Within DFT (r2SCAN), rhombohedral ZrMgN2 in #166 (-2% biaxial strain in the (0001) plane) is found to have a mean atomic volume of 11 Å³/atom.

orthorhombic CoMnB in #46 was studied in DFT (PBEsol), where its incompressibility equals 275 GPa.

Within DFT (PBEsol), LiAg3I4 in I-42m (+3% biaxial strain in the (001) plane, other dimensions held) is found to have a lowest zone-centre optic mode frequency (negative when imaginary) of 32.26 cm-1, an orientationally averaged electronic relative permittivity εr,∞ of 4.627, a directionally averaged long-wavelength refractive index of 2.151 and a birefringence n∥ − n⊥ relative to the optic axis of -0.019.

Within rMS-RPBEl, Mg3SnO in Pm-3m is found to have a mean atomic volume of 17 Å³/atom.

Within PET-OMAD-S (machine-learned potential), tetragonal LaSb2B2N in #139 is found to have a mean atomic volume of 18 Å³/atom.

Within TM, CuSiO3 in Pmma (remark: not the ground state) is found to have a theoretical electronic band gap of 0.8 eV. When CuSiO3 (dehydrated dioptase, R-3) is measured, the band gap is 3.52 eV (powder, 300 K, UV-VIS reflectance).

orthorhombic BeCaBaSb2 in #36 (at 2 GPa) was studied in PET-MAD-S 1.6+D3(BJ) (machine-learned potential), where its mean atomic volume equals 28 Å³/atom.

Within SevenNet-l3i5 (machine-learned potential), tetragonal Zn2HgMgTe4 in #115 is found to have an E_form of -0.5 eV per atom.

trigonal CrW2Si2C5 in #156 was studied in DFT (r2SCAN) (remark: without LO-TO splitting), where its highest-frequency Γ mode without LO–TO splitting equals 787 cm-1.

Within hybrid DFT (HSE06), orthorhombic Al3GaSb3As in #25 is found to have a unit-cell edge length a of 4.280 Å, a lattice parameter b of 8.562 Å, a unit-cell edge length c of 6.029 Å, a ρ_calc of 4.442 g/cm³, an avg. NN distance rNN of 2.572 Å and a d_min(As–first shell) of 2.482 Å.

monoclinic PbSnSr2Si in #6 (+2.4% biaxial strain in the (010) plane) was studied in hybrid DFT (HSE06) (remark: without LO-TO splitting), where its highest-frequency Γ mode without LO–TO splitting equals 274 cm-1.

full-Heusler GaMnCo2 (-0.8% uniaxial strain along [110]) was studied in hybrid DFT (HSE06), where its electronic density of states near the Fermi level (within about 0.2 eV) equals 0.283 states/eV per atom, its degree of spin polarisation around EF equals -12.60 % and its largest local magnetic moment (spin contribution) equals 3.988 μ_B. As measured, unstrained GaMnCo2 (L21, Fm-3m) has an ordered moment of 3 μB (for Mn).

tetragonal HgLiFrS2 in #119 was studied in DFT (PBEsol), where its lowest zone-centre optic mode frequency (negative when imaginary) equals 40.39 cm-1.

Within DFT (r2SCAN), tetragonal MnRb2Br4 in #139 (remark: not the ground state) is found to have a lowest zone-centre optic mode frequency (negative when imaginary) of 44.24 cm-1.

Within hybrid DFT (HSE06), CrSi2 in Fddd (+1% biaxial strain in the (001) plane) is found to have a theoretical electronic band gap of 0.7 eV. As measured, unstrained CrSi2 (P6222) has a band gap of 0.3 eV (300 K).

rhombohedral InGaS2 in #166 was studied in DFT (PBEsol) (remark: without LO-TO splitting), where its highest-frequency Γ mode without LO–TO splitting equals 282 cm-1.